DFT results

Formula; Symmetry; System; Method; Remark; Result; measured
CuMgS2; P-6m2; -; MACE-MPA-0 (machine-learned potential); -; E_form -0.6 eV/atom; -
InGaS2; P-6m2; -; PET-OMAD-S+D3(BJ) (machine-learned potential); -; volume per atom 22 Å³/atom; -
Ba2ScNbO6; #123; +0.5% uniaxial deformation along [110]; DFT (r2SCAN); -; "unit-cell parameter a 4.124 Å; c-axis length 8.295 Å; density ρ 5.986 g/cc; average distance from each atom to its closest neighbor 2.175 Å; minimum distance from Nb to its nearest neighbors 1.937 Å; distance from niobium to the furthest atom in its first coordination sphere 2.062 Å"; -
MoVC; P3m1; -; DFT-LDA; -; E_form -0.4 eV/atom; -
BaSrHfTiO6; #216; -; DFT (PBEsol); -; theoretical bandgap energy 2.4 eV; -
Sn2SSe; -; freestanding sheet, in the Ge2SSe lattice; DFT (PBE); doubtful: it relaxed to a cell whose proportions differ from the given one's by over 8%; theoretical bandgap energy 0.8 eV; -
TiSe2O6; #14; -3% (100) biaxial strain; r2SCAN+D3(BJ)-ATM; -; volume per atom 13 Å³/atom; unstrained TiSe2O6 (P21/c): volume = 13.75 Å³/atom (diffraction)
SnMgSTe; Pmn21; -; rev-vdW-DF2; -; "density ρ 4.676 g/cc; average distance from each atom to its closest neighbor 2.760 Å; unit-cell parameter a 4.231 Å; lattice parameter b 10.09 Å; c-axis length 5.036 Å; average nearest-neighbor distance at the 3-coordinate Mg site 2.500 Å"; -
O3-sodium nickelate; #166; -; DFT-LDA; -; net magnetic moment μ 0.2 μ_B/atom; -
SrHg2Si2; Imm2; +1.2% biaxial strain in the (001) plane; DFT (PBE); -; volume per atom 24 Å³/atom; -
BaSrZr2O6; #123; -; DFT (r2SCAN); -; "unit-cell parameter a 4.178 Å; c-axis length 8.356 Å; density ρ 5.731 g/cc; average distance from each atom to its closest neighbor 2.253 Å; minimum distance from Sr to its nearest neighbors 2.917 Å; distance from strontium to the furthest atom in its first coordination sphere 2.954 Å"; -
Hf2TiS6; -; sheet, +1% biaxial strain in its plane; DFT (PBEsol); -; ionization potential 6.2 eV; -
Sn2Ge2SSe3; Pm; +1.2% uniaxial strain along [100]; rev-vdW-DF2; -; "unit-cell parameter a 4.419 Å; lattice parameter b 3.996 Å; c-axis length 11.35 Å; density ρ 5.401 g/cc; average distance from each atom to its closest neighbor 2.605 Å; minimum distance from Ge to its nearest neighbors 2.442 Å"; -
ReSSe; P3m1; -; PBE+D3(BJ); -; "density ρ 9.186 g/cc; average distance from each atom to its closest neighbor 2.449 Å; unit-cell parameter a 3.158 Å; c-axis length 24.89 Å; average nearest-neighbor distance at the 6-coordinate Re site 2.469 Å"; -
FePtNi6; #63; +1.5% (010) biaxial strain, out-of-plane dimension fixed; DFT (PBEsol); -; "average distance from each atom to its closest neighbor 2.483 Å; minimum distance from Fe to its nearest neighbors 2.447 Å; distance from iron to the furthest atom in its first coordination sphere 2.548 Å"; -
WHfIr2O8; #47; -; DFT (PBEsol); -; theoretical bandgap energy 0.0 eV; -